* AgScF4 in R-3m, #166, on the lattice of NaScF4: r2SCAN theoretical bandgap energy 2.8 eV
* VMnFe4 in P-6m2, #187, +1.5% biaxial strain in the (0001) plane: rev-vdW-DF2 (remark: doubtful) theoretical bandgap energy 0.0 eV
* BaPbHf2O6 in P4/mmm, #123, -1% biaxial strain in the (001) plane: LDA (remark: doubtful) hole effective mass (harmonic mean over directions) 1.485 m₀
* ScInO3 in R32, #155: PBEsol lowest zone-center optical phonon frequency (negative if imaginary) 155.6 cm^-1
* CoNiSi4 in P4/mmm, #123, +1% biaxial strain in the (001) plane: GFN1-xTB (tight binding) elastic strain energy 1.025 meV/atom, avg. in-plane stress (+ = tension) 1.287 GPa
* Bi2S2Se in P-3m1, #164: PBE+D3(BJ) E_form 0.0 eV/atom
* Ba2ScTaO6 in Pmm2, #25: PBE E_form -3.2 eV/atom
* SnHfO4 in P-421m, #113, -3% uniaxial strain along [110]: SevenNet-0 (machine-learned potential) elastic strain energy 11.84 meV/atom, uniaxial tensile stress (negative in compression) -10.14 GPa
* PbTe (lead monotelluride) in Cmcm, #63: LDA V/N 32 Å³/atom [lab value: PbTe (Fm-3m): volume = 33.73 Å³/atom (diffraction)]
* WMo2VTe8 in Pmm2, #25: rev-vdW-DF2 E_form -0.2 eV/atom
* GeSn9 in R3m: MACE-MPA-0 (machine-learned potential) GH 10.82 GPa, E_VRH 29.57 GPa, C11 52.39 GPa, C12 30.09 GPa, C13 27.63 GPa, C33 54.53 GPa
* Ti2NbCN2 in I4mm, #107: PBEsol V/N 10 Å³/atom